- tetragonal YMg2Ru2 intermetallic (I4/mmm), wavelength: 633, thickness: 10: DFT (PBEsol) chroma √(a*² + b*²) 10, solar absorptance of a flat surface 39 %, visible light transmittance of a film 10 nm thick 38 %, width of the energy window where the principal components of Re ε differ in sign 0.00 eV, polarization contrast in reflectance at 633 nm 22 points, spectrally averaged (400–700 nm) volume-normalised absorption of a small nanosphere in water 19.0 μm² per μm³
- trigonal Li2MgSn3 intermetallic (P-3m1): r2SCAN meta-GGA formation energy from the elements -0.22 eV atom⁻¹
- tetragonal thallium silver telluride Tl3Ag2Te6 (I4/mmm): r2SCAN+rVV10 energy above the convex hull of competing phases 14 meV per atom, electronic DOS g(E_F) 0.40 per eV per atom
- cubic potassium copper hydride KCuH3 (Pm-3m): r2SCAN meta-GGA D_calc 3.50 g/cm^3, atomization energy per atom 2.36 eV atom⁻¹, electronic DOS g(E_F) 0.138 per eV per atom
- tetragonal CsGa3 intermetallic (I-4m2): r2SCAN meta-GGA magnetic moment per atom 0.00 Bohr magnetons per atom
- rhombohedral CdSiO3 (R-3): r2SCAN meta-GGA atomic volume 10.3 Å³ per atom; vs experiment: CdSiO3 (P21/c): volume = 12.62 Å³/atom (293 K, diffraction)
- rhombohedral indium gallium selenide InGaSe2 (R3m): an independent-particle absorption spectrum (r2SCAN, shifted to HSE06's gap) threshold energy hν for an absorption coefficient of 1 per micron 1.59 eV, high-frequency dielectric constant ε_∞ in the independent-particle approximation 7.05, polarization anisotropy of the absorption onset 0.87 eV, theoretical energy of the absorption threshold above the fundamental gap 0.19 eV
- ZnTe (F-43m), carriers: holes: PBEsol, with HSE06's band energies hole mobility along the highest-mobility axis (full matrix elements) 150 cm2/V·s, p-type weighted mobility μ_p(m_d*/m_0)^(3/2) 95 cm2/V·s, momentum scattering time of holes 42 fs, thermopower magnitude at a hole density of 10¹⁸ cm⁻³ from the same model 420 μV K⁻¹, ρ_acoustic/ρ_total for holes, to the nearest 5% 10 %, density of states effective mass m*_d of holes from HSE06 bands 0.73 m₀
- orthorhombic TiLiON (Pbcm), no spin: r2SCAN meta-GGA formation energy from the elements -2.22 eV atom⁻¹
- hexagonal zirconium nickel antimonide Zr5NiSb3 (P63/mcm): a learned potential, quasi-harmonic to first order, on a structure that the potential relaxed and DFT didn't orientationally averaged coefficient of linear thermal expansion α at room temperature from a machine-learned interatomic potential 9.0 ppm/°C, average coefficient of linear thermal expansion between 300 and 1000 K from a machine-learned interatomic potential 9.3 ppm/°C, Grüneisen parameter γ at room temperature (MLIP) 1.80, MLIP-predicted isochoric thermal pressure coefficient at room temperature 3.50 MPa/K, lattice thermal expansion coefficient (1/a)(da/dT) at room temperature with an ML potential 6.9 ppm/°C, coefficient of thermal expansion in the b direction at room temperature calculated with a machine learning interatomic potential 6.9 ppm/°C
- Rb2SiAs2 (Ibam): r2SCAN+rVV10 formation energy from the elements -0.58 eV atom⁻¹
- perovskite TiHgO3 (R-3c): r2SCAN meta-GGA magnetic moment per atom 0.00 Bohr magnetons per atom